First-principles data

MgCdSe2 (P-4m2) | r²SCAN | mean atomic volume 27.5 Å3/atom
ordered Na0.75Li0.25Br (Pm-3m) | PBEsol | mean atomic volume 24.7 Å3/atom
Ta8CuRuRh2 (I4/mmm) | PET-MAD-S 1.6 (machine-learned potential) | mean atomic volume 16.5 Å3/atom
gallium orthoniobate (GaNbO4) (F-43m), uniaxially strained by +0.75% along [110] | PBEsol | mean atomic volume 25.0 Å3/atom; vs experiment: unstrained GaNbO4 (C2): volume = 12.59 Å³/atom (diffraction)
ε-elemental iron | PET-OMat-S (machine-learned potential) | mean atomic volume 10.2 Å3/atom; vs experiment: Fe (Im-3m): volume = 11.78 Å³/atom (298 K, diffraction)
zinc selenogallate (ZnGa2Se4) (P-42m) | PBEsol | mean atomic volume 23.4 Å3/atom
Y4P3Sb (Cmmm) | PET-OMat-S (machine-learned potential) | mean atomic volume 24.5 Å3/atom
Sn2Si3Ge3 (Pm) | HISS+SOC | mean atomic volume 24.2 Å3/atom
NaNbTe2 (P-6m2) | SCAN | mean atomic volume 25.4 Å3/atom
CsLiI2 (P4/nmm) | r²SCAN | mean atomic volume 42.1 Å3/atom
ordered Sn0.2Ge0.8 (R3m), P = 1.5 GPa | HSE06 | mean atomic volume 24.7 Å3/atom
Na2AlH5 (P4/mmm) | r²SCANh | mean atomic volume 11.9 Å3/atom
Au2PbSb2 (C2/m) | PBEsol | mean atomic volume 24.5 Å3/atom
SrGa2B2N (I4/mmm), P = 5 GPa | rev-vdW-DF2 | mean atomic volume 12.9 Å3/atom
BaLaCu2As2 (P-3m1) | PET-OMat-S (machine-learned potential) | mean atomic volume 23.6 Å3/atom
TiTa (P4/mmm) | MACE-MPA-0 (machine-learned potential) (remark: doubtful: it relaxed to a cell whose proportions differ from the given one's by over 8%) | mean atomic volume 17.4 Å3/atom
SrC2N2Se2 (C2/c) | LDA | mean atomic volume 18.6 Å3/atom
CaMgRh2N2 (P4/mmm) | optB86b-vdW | mean atomic volume 14.3 Å3/atom
LiCuO (I4/mmm) | r²SCAN+D3(BJ) | mean atomic volume 11.0 Å3/atom; vs experiment: volume = 11.50 Å³/atom (diffraction)
ZnCd2Se3 (I212121) | optPBE-vdW | mean atomic volume 25.0 Å3/atom
GeSi3C4 (P-4m2), +3% uniaxial strain along [001] | r²SCAN | mean atomic volume 10.9 Å3/atom
RhSi2 (Fm-3m) | PBEsol | mean atomic volume 14.9 Å3/atom
Hf2GaO (R3m) | MACE-MPA-0 (machine-learned potential) (remark: doubtful: it relaxed to a cell whose proportions differ from the given one's by over 8%) | mean atomic volume 15.8 Å3/atom
cadmium carbodiimide (CdCN2) (R-3m), -0.5% equibiaxial strain in (0001) | r²SCAN+D3(BJ)-ATM | mean atomic volume 13.0 Å3/atom; vs experiment: unstrained CdCN2 (R-3m): volume = 13.10 Å³/atom (diffraction)